Computed values

DFT (r2SCAN) run on TaNbAs2 [Imm2], -0.5% biaxial strain in the (001) plane finished: lattice constant a = 3.425 Å, lattice constant b = 3.439 Å, lattice constant c = 11.82 Å, density = 10.11 g/cm³, mean distance to the nearest neighbour = 2.615 Å, shortest distance from Nb to its first shell of neighbours = 2.617 Å
DFT-PBE run on CsRbI8 [Pc], -1% biaxial strain in the (001) plane finished: lattice constant a = 10.62 Å, lattice constant b = 9.043 Å, lattice constant c = 11.65 Å, density = 3.987 g/cm³, mean distance to the nearest neighbour = 3.105 Å, shortest distance from I to its first shell of neighbours = 2.830 Å
PBE+D3(BJ) run on TaWS2Se2 [P3m1], +0.75% [11-20] uniaxial strain finished: lattice constant a = 3.291 Å, lattice constant c = 12.34 Å, density = 8.376 g/cm³, mean distance to the nearest neighbour = 2.478 Å, shortest distance from S to its first shell of neighbours = 2.424 Å, longest distance from S to its first shell of neighbours = 2.455 Å
DFT (r2SCAN) run on PbBiFeTiO6 [Imm2] finished: lattice constant a = 5.386 Å, lattice constant b = 5.397 Å, lattice constant c = 9.170 Å, density = 7.673 g/cm³, mean distance to the nearest neighbour = 1.980 Å, shortest distance from Bi to its first shell of neighbours = 2.274 Å
DFT-PBE run on SrPbTi2O6 [I-42m] finished: lattice constant a = 5.581 Å, lattice constant c = 7.920 Å, density = 6.550 g/cm³, mean distance to the nearest neighbour = 2.122 Å, shortest distance from Sr to its first shell of neighbours = 2.692 Å, longest distance from Sr to its first shell of neighbours = 2.903 Å
DFT-PBE run on InGa2AlO6 [Cm], P = 6 GPa finished: lattice constant a = 11.10 Å, lattice constant b = 3.056 Å, lattice constant c = 6.540 Å, density = 5.875 g/cm³, mean distance to the nearest neighbour = 1.903 Å, shortest distance from O to its first shell of neighbours = 1.805 Å
DFT (r2SCAN) run on Ba2SrTi3O9 [Pmm2] finished: lattice constant a = 3.960 Å, lattice constant b = 11.88 Å, lattice constant c = 4.021 Å, density = 5.705 g/cm³, mean distance to the nearest neighbour = 2.089 Å, shortest distance from Ba to its first shell of neighbours = 2.784 Å
DFT-PBE run on β-zirconium molybdate, +1% [100] uniaxial strain finished: lattice constant a = 11.61 Å, lattice constant b = 8.032 Å, lattice constant c = 7.577 Å, density = 4.594 g/cm³, mean distance to the nearest neighbour = 1.842 Å, shortest distance from Zr to its first shell of neighbours = 2.141 Å [expt.: ZrMo2O8 (C2/c): a = 11.433, b = 7.935, c = 7.46 Å (single crystal, single-crystal diffraction, on the paper's own axes); unstrained ZrMo2O8 (monoclinic, C2/c): density = 4.771 g/cm³ (powder, X-ray density, X-ray diffraction)]
DFT-PBEsol run on spinel CuCr2Se4 finished: lattice constant a = 10.22 Å, density = 6.010 g/cm³, mean distance to the nearest neighbour = 2.383 Å [expt.: a = 10.36 Å (spinel), density = 5.818 g/cm³ (spinel, ceramic, X-ray density)]
DFT-PBEsol run on InAlO3 [R3c], +2% [1-100] uniaxial strain finished: lattice constant a = 5.221 Å, lattice constant c = 13.32 Å, density = 6.099 g/cm³, mean distance to the nearest neighbour = 1.940 Å, shortest distance from Al to its first shell of neighbours = 1.888 Å, longest distance from Al to its first shell of neighbours = 2.022 Å
DFT-PBEsol run on Sn2GeC [I2_12_12_1], biaxial ε_∥ = +3.6%, (001) plane finished: lattice constant a = 5.756 Å, lattice constant b = 5.915 Å, lattice constant c = 10.04 Å, density = 6.255 g/cm³, mean distance to the nearest neighbour = 2.267 Å, shortest distance from Sn to its first shell of neighbours = 2.236 Å
DFT-PBE run on LuNiFeO4 [R3m], biaxial ε_∥ = +1.2%, (0001) plane finished: lattice constant a = 3.460 Å, lattice constant c = 24.19 Å, density = 7.022 g/cm³, mean distance to the nearest neighbour = 1.966 Å, shortest distance from Ni to its first shell of neighbours = 1.967 Å, longest distance from Ni to its first shell of neighbours = 2.166 Å
rev-vdW-DF2 run on Ge8SSe4Te3 [Pm], +1.5% uniaxial strain along [010] finished: lattice constant a = 8.523 Å, lattice constant b = 4.089 Å, lattice constant c = 11.53 Å, density = 5.420 g/cm³, mean distance to the nearest neighbour = 2.614 Å, shortest distance from Ge to its first shell of neighbours = 2.417 Å
PBE+D3(BJ) run on trigonal tellurium finished: lattice constant a = 4.320 Å, lattice constant c = 5.965 Å, density = 6.594 g/cm³, mean distance to the nearest neighbour = 2.913 Å, shortest distance from Te to its first shell of neighbours = 2.913 Å, longest distance from Te to its first shell of neighbours = 2.913 Å [expt.: a = 4.457, c = 5.927 Å (A8 (Se type), hexagonal, 298 K), density = 6.23 g/cm³ (A8, X-ray)]
DFT-PBE run on ZnBC [P-6m2] finished: lattice constant a = 2.725 Å
DFT-PBEsol run on BaSrRu2O6 [Amm2] finished: lattice constant a = 7.450 Å, lattice constant b = 3.240 Å, lattice constant c = 10.28 Å, density = 7.000 g/cm³, mean distance to the nearest neighbour = 2.106 Å, shortest distance from Sr to its first shell of neighbours = 2.529 Å
DFT (LDA) run on Pt2Pd2GeSi3 [Pm], biaxial ε_∥ = -4.5%, (001) plane finished: lattice constant a = 5.315 Å, lattice constant b = 3.399 Å, lattice constant c = 6.303 Å, density = 11.08 g/cm³, mean distance to the nearest neighbour = 2.394 Å, shortest distance from Ge to its first shell of neighbours = 2.469 Å
PBE+D3(BJ) run on Pt3SSe5 [R3], biaxial ε_∥ = +3%, (0001) plane finished: lattice constant a = 6.668 Å, lattice constant c = 13.87 Å, density = 9.439 g/cm³, mean distance to the nearest neighbour = 2.504 Å, shortest distance from Pt to its first shell of neighbours = 2.453 Å, longest distance from Pt to its first shell of neighbours = 2.553 Å
DFT-PBEsol run on Zr4CP4 [I4/mmm], biaxial ε_∥ = -0.75%, (001) plane finished: lattice constant a = 4.551 Å, lattice constant c = 20.38 Å, density = 3.941 g/cm³, mean distance to the nearest neighbour = 2.432 Å, shortest distance from Zr to its first shell of neighbours = 2.276 Å, longest distance from Zr to its first shell of neighbours = 2.531 Å
DFT-PBE run on Cu2PbO2 [C2/c], biaxial ε_∥ = -0.75%, (001) plane finished: lattice constant a = 8.206 Å, lattice constant b = 8.381 Å, lattice constant c = 6.134 Å, density = 7.806 g/cm³, mean distance to the nearest neighbour = 1.959 Å, shortest distance from Cu to its first shell of neighbours = 1.874 Å [expt.: Cu2PbO2 (C2/c): a = 8.223, b = 8.289, c = 6.015 Å (diffraction, on the paper's own axes)]
PBE+U run on GdRhAgIn3 [Pmma] finished: lattice constant a = 9.081 Å, lattice constant b = 3.863 Å, lattice constant c = 7.600 Å
DFT-PBEsol run on Ag5In3Sb4 [Pmm2] finished: lattice constant a = 4.117 Å, lattice constant b = 4.139 Å, lattice constant c = 16.00 Å, density = 8.347 g/cm³, mean distance to the nearest neighbour = 2.944 Å
DFT-PBEsol run on Fe2Co3Ni3 [Pmc2_1] finished: lattice constant a = 3.504 Å, lattice constant b = 9.817 Å, lattice constant c = 4.906 Å, density = 9.141 g/cm³, mean distance to the nearest neighbour = 2.447 Å, shortest distance from Co to its first shell of neighbours = 2.442 Å
DFT-PBE run on Tb3Ni13B2 [P6/mmm] finished: lattice constant a = 4.942 Å, lattice constant c = 10.89 Å [expt.: a = 4.954, c = 10.887 Å (diffraction)]